Formula	Symmetry	expt.	Functional	Average volume per atom [Å³/atom]
B19 TiPd	-	TiPd (Pm-3m): volume = 16.08 Å³/atom (diffraction)	revPBE+D3	14.7
Be4B	P4/nmm	volume = 8.00 Å³/atom (diffraction)	AM05	7.8
perovskite KZnF3	Pm-3m	volume = 13.29 Å³/atom (diffraction)	RPBE	14.9
orthorhombic perovskite SrHfO3	Pnma	-	PBE0	13.7
orthorhombic LuFeO3	Pnma	volume = 10.94 Å³/atom (diffraction)	RPBE	11.5
full-Heusler Ru2MnGe	-	-	LAK	13.9
Be	P63/mmc	volume = 8.11 Å³/atom (diffraction)	PBEsol	7.8
mullite-type Bi2Fe4O9	-	volume = 13.43 Å³/atom (diffraction)	vdW-DF-cx	13.2
β-CdTeO3	-	volume = 14.95 Å³/atom (293 K, diffraction)	MS2	14.9
geikielite (MgTiO3)	R-3	volume = 10.25 Å³/atom (diffraction)	r2SCAN	10.2
monoclinic CuF2	P21/c	volume = 11.57 Å³/atom (diffraction)	SCAN	11.4
La4Ni3O10	Cmce	volume = 12.16 Å³/atom (diffraction)	r²SCAN0	12.1
CsBi4Te6	C2/m	volume = 36.49 Å³/atom (293 K, diffraction)	LDA	34.9
α-CaB4O7	-	-	r2SCAN	9.9
Pb4Ga4GeS12	P-421c	volume = 23.43 Å³/atom (293 K, diffraction)	MS2	23.9
Ti4O7	P-1	volume = 10.57 Å³/atom (diffraction)	PBE	10.8
TlBiS2	R-3m	volume = 26.59 Å³/atom (295 K, diffraction)	PBE	27.9
Heusler Rh2MnGe	Fm-3m	-	optB86b-vdW	13.6
chalcopyrite CuInTe2	-	volume = 29.33 Å³/atom (diffraction)	PBE0	30.5
monoclinic NaSbS2	-	NaSbS2 (P-1): volume = 23.95 Å³/atom (diffraction)	PBEsol	23.2
type-I clathrate K4Si23	-	volume = 20.24 Å³/atom (diffraction)	rev-vdW-DF2	20.3
B2 ScPt	Pm-3m	volume = 17.48 Å³/atom (diffraction)	r2SCAN	17.7
mullite-type PbAlO(BO3)	-	volume = 11.33 Å³/atom (diffraction)	LAK	11.8
Tl3VS4	I-43m	volume = 26.41 Å³/atom (diffraction)	SCAN	27.1